YRh5Sb2 in Immm by r2SCAN => average Y Bader charge 1.79 e, average Rh Bader charge -0.51 e, average Sb Bader charge 0.37 e
ReCs2I2Cl4 in #139 by r2SCAN+rVV10 shifted to the HSE06 gap => n⊥c (λ = 589 nm) 2.00, nc(589 nm) 2.26
BiSnMgLa in #47 by r2SCAN+rVV10 => number of electrons in occupied 5d states per La atom 2.5, DOS-weighted average of E − EF over occupied La 5d states -2.44 eV, number of electrons in occupied 4f states per La atom 0.2, DOS-weighted average of E − EF over occupied La 4f states -1.17 eV, number of electrons in occupied 5s states per Sn atom 1.6, DOS-weighted average of E − EF over occupied Sn 5s states -7.17 eV
SnRh4Mg3 in #123 by r2SCAN => unscreened Drude plasma frequency ħω_p 5.63 eV, lowest unscreened intraband plasma energy over electric-field directions 5.57 eV, lowest plasmon excitation energy 17.11 eV, −ε1/ε2 at 633 nm 0.20, αs (opaque sample) 40 %, visible transmittance T_vis at a film thickness of 10 nm 28 %
C15H18O3S2 in Cc by HSE06 => computed bandgap 3.5 eV
Zn4Au9 in #87 by r2SCAN => Fermi-level density of states g(EF) in the presence of SOC 0.28 per eV per atom
Ir2MnMo in #123 by r2SCAN => unscreened Drude plasma frequency ħω_p 5.92 eV, lowest unscreened intraband plasma energy over electric-field directions 5.82 eV, αs (opaque sample) 36 %, visible transmittance T_vis at a film thickness of 10 nm 8 %, hyperbolic bandwidth 0.00 eV, average imaginary part of the interband relative permittivity (800–2500 nm) 34
PbGe2I6 in #166 by HSE06 => computed smallest valence-to-conduction band separation at the same k-point 2.54 eV, computed band-gap energy (incl. SOC) 2.28 eV, computed minimum direct band gap with spin-orbit coupling 2.28 eV
Mn4B2S6O25 in #147 by r2SCAN+U => number of electrons in occupied 3d states per Mn atom 5.1, VBM-referenced center of mass of the occupied Mn 3d partial DOS -1.75 eV, number of electrons in occupied 2p states per B atom 1.1, VBM-referenced center of mass of the occupied B 2p partial DOS -7.88 eV, number of electrons in occupied 3p states per S atom 1.2, VBM-referenced center of mass of the occupied S 3p partial DOS -7.16 eV
TiSc2CoO6 in #146 by r2SCAN+U => pressure coefficient of the band gap dE_g/dP -12.9 meV/GPa, computed bandgap volume deformation potential αV 2.30 eV, computed volume deformation potential of the minimum direct band gap 2.16 eV, d ln M/d ln V 0.03, K 178 GPa
Ag2TlNaTe2 in #164 by r2SCAN+rVV10 => enthalpy of formation -0.4 eV/atom
Cs2CeAs2O8 in #141 by r2SCAN shifted to the HSE06 gap => direct-transition absorption onset at α = 1 × 10⁴ cm⁻¹ 3.09 eV, computed absorption edge offset above Eg 0.03 eV, direct-transition absorption onset at α = 10 × 10⁴ cm⁻¹ 3.19 eV, absorption coefficient at 589 nm from direct transitions 0.00 per μm, maximum theoretical PV efficiency for a 0.5-micrometer-thick absorber (direct absorption only) 3.7 %
AlIn2Hf5 in #139 by r2SCAN => V/N 21 A^3/atom
C7H4BClF3KO in #14 by r2SCAN+SOC => magnitude of the valence-band spin splitting 0.00 meV, linear-in-k valence-band spin-splitting parameter 0.00 eV Å, conduction band spin-splitting energy 0.00 meV, spin-splitting coefficient αCB 0.00 eV Å
C12H14N2O4S in #7 by r2SCAN+rVV10 shifted to the HSE06 gap => refractive index along the b axis at 589 nm 1.80, refractive index along a* (λ = 589 nm) 1.83, nc(589 nm) 1.91
Al7PdLa2 in #115 by r2SCAN => lightness (L*) 83, a* 1, CIELAB b* 6, metric chroma C*ab 6
Na2CaPuBr8 in P2/m by r2SCAN+rVV10 => magnetization M 0.3 μB per atom
C2H12ClNNa2O8P2 in #11 by r2SCAN+rVV10 => average electron effective mass 0.72 m_0
Ir2La2Ca3 in #12 by r2SCAN (remark: metallic, and in good metals electrons carry most of the heat) => bulk modulus divided by modulus of rigidity 1.87, longitudinal speed of sound 3.17 km s⁻¹, transverse elastic wave velocity vt 1.77 km s⁻¹, Debye velocity 1.97 km s⁻¹, Debye temperature (ΘD) 189 K, amorphous limit of the lattice thermal conductivity 0.39 W/m-K
RhCr2RbO8 in #12 by r2SCAN => Cr–O nearest-neighbor distance 1.60 Å, Rh–O nearest-neighbor distance 1.95 Å, Rb–O nearest-neighbor distance 2.93 Å
ErCeS3 in #11 by HSE06 (remark: 4f levels left out) => computed smallest valence-to-conduction band separation at the same k-point 1.36 eV [measured: ErCeS3 (Pnma): optical gap 1.3 eV (roughly, at an unstated temperature, by diffuse reflectance)]
CrIr2Si in #139 by r2SCAN => size of the spin moment per chromium atom with spin-orbit interaction included 2.54 μB
Mn4(C2O4)(PO4)2·2H2O in #14 by r2SCAN+U+rVV10 => hull distance 39 meV/atom, density 2.98 g/cm³
TlMnNpS4 in P21/m by r2SCAN => Tl 6s projected DOS at the Fermi level (states/eV per Tl atom) 0.019, Tl 6p projected DOS at the Fermi level (states/eV per Tl atom) 0.017, Mn 3d projected DOS at the Fermi level (states/eV per Mn atom) 0.14, Np 6d projected DOS at the Fermi level (states/eV per Np atom) 0.038, Np 5f projected DOS at the Fermi level (states/eV per Np atom) 0.43, S 3p projected DOS at the Fermi level (states/eV per S atom) 0.11
TaNpNaO6 in #163 by r2SCAN+U => absolute value of eQV_zz/h at the tantalum nucleus 938 MHz, Ta NQR frequency ν_NQR (highest line) 201 MHz, oxygen electric field gradient (Vzz) 2.42 ×10²¹ V/m², EFG asymmetry (O) 0.78, absolute value of eQV_zz/h at the oxygen nucleus 1.50 MHz, O NQR frequency ν_NQR (highest line) 0.412 MHz
Hf2Co3CuAl2 in P3m1 by r2SCAN => average Hf Bader charge 1.56 e, average Co Bader charge -1.55 e, average Cu Bader charge -1.35 e, average Al Bader charge 1.43 e
CoPd4Pt5 in P4/mmm by r2SCAN => number of electrons in occupied 3d states per Co atom 7.6, DOS-weighted average of E − EF over occupied Co 3d states -2.87 eV, number of electrons in occupied 4d states per Pd atom 9.2, DOS-weighted average of E − EF over occupied Pd 4d states -2.78 eV, number of electrons in occupied 5d states per Pt atom 9.0, DOS-weighted average of E − EF over occupied Pt 5d states -3.25 eV
ThTl3F7 in #63 by r2SCAN => average Tl Bader charge 0.85 e, average Th Bader charge 3.05 e, average F Bader charge -0.80 e
C2H3CdCl2N3S in #14 by HSE06 => computed smallest valence-to-conduction band separation at the same k-point 4.92 eV, computed band-gap energy (incl. SOC) 4.92 eV
Sn2GaMgSr in #119 by r2SCAN => V/N 27 A^3/atom
NiSeO4 in C2/c by r2SCAN+U => V/N 14 A^3/atom [measured: NiSeO4 (Cmcm): volume 11.58 Å³/atom (diffraction)]
Ba2MnScTe5 in Cmc21 by HSE06 => computed Eg (one spin channel) 1.78 eV